First-principles data

| crystal | space group | theory | remark | mean atomic volume [Å³ per atom] | experiment |
|---|---|---|---|---|---|
| Sr2AgCuBiAs | Cm | PET-OMat-S (machine-learned potential) | - | 26.9 | - |
| Lu4CS3 | #65 | DFT (PBEsol) | - | 17.9 | - |
| barium zinc chloride BaZnCl4 | #60 | HSE06 hybrid DFT | - | 29.2 | volume = 28.37 Å³/atom (diffraction) |
| Se2PtS6 | #12 | HSE06+D3 | - | 21.1 | - |
| francium rubidium niobium telluride Fr2RbNbTe4 | #121 | r2SCAN meta-GGA | - | 49.1 | - |
| RhCoRu2Ni2 | Cm | DFT (PBEsol) | doubtful: it relaxed to a cell whose proportions differ from the given one's by over 8% | 12.0 | - |
| cesium strontium zinc selenide Cs2SrZn2Se4 | #12 | r2SCAN meta-GGA | - | 31.5 | - |
| HfBi3 intermetallic | #63 | DFT (PBEsol) | - | 27.1 | - |
| Sn2Si3GeSe12 | #1 | HSE06 hybrid DFT | - | 28.7 | - |
| Pd3Cu intermetallic | #194 | PBEsol+SOC | - | 13.9 | - |
| CsRbCa2Bi2 intermetallic | #99 | HSE06 hybrid DFT | - | 44.6 | - |
| BaSrCdAs2 | Cmc21 | r2SCAN+D3(BJ)-ATM | - | 30.1 | - |